With EAM (force field), we obtain for Au₂Pt₃Ag [C2, No. 5] ((001)-plane biaxial strain: +1.6%) an average volume per atom of 15.8 Å³ per atom.
Calculations on calcite-type AlBO3 [R-3c] with HSE06@PBE yield a calculated electronic band gap of 7.99 eV.
With GFN1-xTB (tight binding), we obtain for tungsten sulfoselenide [P3̄m1, No. 164] (-1.2% strain applied along the [11̄00] axis) a mh* (harmonic average over directions) of 1.139 m₀, a ΔE vs. the undeformed cell of 1.564 meV atom⁻¹ and an axial stress under uniaxial loading (tensile positive) of -2.370 GPa.
Calculations on PbCsHBr₂ [P4/mmm, No. 123] with PBE0 yield a calculated smallest valence-to-conduction band gap at the same k-point of 1.188 eV.
Measurements on AlAs (F-43m) find a smallest direct gap of 3.0 eV (approximate). Calculations on aluminum arsenide with DFT (PBE) yield a calculated smallest valence-to-conduction band gap at the same k-point of 1.764 eV.
With PET-OMAD-S (machine-learned potential), we obtain for Sn2HgSeTe2 [P-3m1] a K0 of 50 GPa.
Experiment gives HgS (cinnabar, P3121) a longitudinal speed of sound of 2.4 km/s and a transverse speed of sound of 1.27 km/s. Experiment gives HgS (phase not stated) a Debye temperature of 152 K (calorimetric, extrapolated to 0 K). With PBEsol+D3(BJ), we obtain for zinc-blende mercury sulfide a longitudinal wave speed cL in a polycrystal of 3.296 km s⁻¹, a polycrystalline shear wave velocity of 1.295 km s⁻¹ and a Debye temperature derived from elastic moduli of 149.0 K.
Calculations on NbZr2O6 [P-3m1] with WC (remark: doubtful: the average over energy may be far from the value at the Fermi level itself, and can even change the other way) yield a DOS within ~0.2 eV of EF of 0.717 states/eV per atom.
With DFT (PBEsol), we obtain for MoNaSO [R3m, No. 160] an average volume per atom of 13.4 Å³ per atom.
With PET-OMAD-S (machine-learned potential), we obtain for CaCuP [P63/mmc] (-1.5% uniaxial strain along [0001]) a ΔE vs. the undeformed cell of 1.062 meV atom⁻¹ and an axial stress under uniaxial loading (tensile positive) of -1.274 GPa.
With DFT (PBE), we obtain for stannite HgCu₂SiTe₄ [I4̄2m, No. 121] (-0.75% strain applied along the [110] axis) an average volume per atom of 28.9 Å³ per atom.
With DFT (PBE), we obtain for RuNi6Al [P4/mmm] (+1.6% uniaxial strain along [110]) a DOS within ~0.2 eV of EF of 1.076 states/eV per atom, a spin polarization ratio near the Fermi energy of -19.79 %, a largest local magnetic moment (spin contribution) of 1.311 Bohr magnetons, a ΔE vs. the undeformed cell of 1.181 meV atom⁻¹ and an axial stress under uniaxial loading (tensile positive) of 2.218 GPa.
With HSE06@PBE, we obtain for Sn₃Ge₃N₈ [R3, No. 146] a calculated electronic band gap of 1.44 eV.
With r²SCAN+D3(BJ), we obtain for Ga₂TeSe [P6₃mc, No. 186] (remark: doubtful) a wavenumber of the lowest-lying optical phonon at the Brillouin zone centre (negative if imaginary) of 30.55 cm^-1.
Measurements on Si0.5Ge0.5 (diamond-type random alloy, Fd-3m) find a highest zone-centre phonon of 490 cm⁻¹ (film, 300 K, Raman scattering). Calculations on zinc-blende SiGe [F-43m] with GFN1-xTB (tight binding) (remark: without LO-TO splitting) yield a highest phonon wavenumber at q = 0 (without LO–TO splitting) of 332 cm^-1.
With MACE-MPA-0 (machine-learned potential), we obtain for NiCoWSi₆ [P3m1, No. 156] a single-crystal elastic constant C44 of 86.49 GPa.
With DFT (PBE), we obtain for Ta₂ScLaO₈ [P2, No. 3] a ρ of 7.097 g/cm³, an average nearest-neighbor distance of 1.992 angstrom, a lattice parameter a of 5.122 angstrom, a lattice parameter b of 5.800 angstrom, a lattice constant c of 5.320 angstrom and a lattice angle β of the conventional cell of 94.03 deg.
With DFT (PBE), we obtain for LuGa2AlO6 [Cm] an average volume per atom of 11.8 Å³ per atom.
With BLYP, we obtain for GaAlAsP [Pmm2, No. 25] a mh* (harmonic average over directions) of 0.227 m₀.
Calculations on an atomically thin sheet of CuLiBr₂ (uniaxial strain of +0.5% in the sheet plane, transverse to the shortest primitive vector) with DFT (PBE) (remark: doubtful: the reference from which the result counts may be unsound) yield a CBM depth below vacuum of 3.16 eV.
Calculations on Ga6PN5 [P31m] (+1% biaxial strain in the (0001) plane) with GFN1-xTB (tight binding) yield an average volume per atom of 14.6 Å³ per atom.
With MACE-MPA-0+D3(BJ) (machine-learned potential), we obtain for AuCsO [Cmcm, No. 63] (remark: without LO-TO splitting) a highest phonon wavenumber at q = 0 (without LO–TO splitting) of 499 cm^-1.
Experiment gives unstrained SnO (P4/nmm) a band gap of 0.7 eV. With LAK, we obtain for SnO [Pmn21] (-2% biaxial strain in the (010) plane) a calculated electronic band gap of 1.80 eV.
Calculations on CSiO₄ [C222₁, No. 20] with DFT (PBE) yield a mh* (harmonic average over directions) of 2.001 m₀, a polycrystalline shear modulus in the Voigt-Reuss-Hill approximation of 64.87 GPa, an E_VRH of 139.4 GPa and a maximum zone-centre phonon frequency ω_max of the modelled cell of 1178 cm^-1.
With DFT (PBEsol), we obtain for SnSi₄Ge₅ [R3m, No. 160] ((0001) biaxial strain, ε∥ = -2.25%, ε⊥ = 0) an average nearest-neighbor distance of 2.390 angstrom, a distance from tin to the closest atom in its first coordination shell of 2.518 angstrom and a maximum distance from Sn to its first-shell neighbors of 2.606 angstrom.
Calculations on Al₆In [C2/m, No. 12] with DFT (PBEsol) yield an average volume per atom of 17.6 Å³ per atom.
With DFT (PBE), we obtain for NiCu2Be [P4/mmm] (on the lattice of NiCu2Zn) an average nearest-neighbor distance of 2.544 angstrom and a mean distance between the beryllium site and the 12 closest atoms of 2.568 angstrom.
With PET-OMat-S+D3(BJ) (machine-learned potential), we obtain for Cd₂Sb₂Te₅ [P3̄m1, No. 164] an average volume per atom of 29.5 Å³ per atom.
Calculations on AlIn₄As₅ [Cm, No. 8] (-3% strain applied along the [010] axis) with DFT (PBEsol) yield a lattice parameter a of 14.12 angstrom, a lattice parameter b of 4.122 angstrom, a lattice constant c of 10.46 angstrom, a ρ of 5.357 g/cm³, an average nearest-neighbor distance of 2.552 angstrom and a distance from indium to the closest atom in its first coordination shell of 2.607 angstrom.
Calculations on Al₂FeF₉ [P3̄m1, No. 164] with PBE+U yield an average volume per atom of 12.9 Å³ per atom.
Calculations on Mg₂BaP₂ [P3̄m1, No. 164] with MACE-MPA-0 (machine-learned potential) yield an average volume per atom of 25.0 Å³ per atom.
Calculations on AgLi₂Cl₃ [Immm, No. 71] ((100)-plane biaxial strain: +0.8%) with MACE-MPA-0+D3(BJ) (machine-learned potential) yield an average volume per atom of 18.3 Å³ per atom.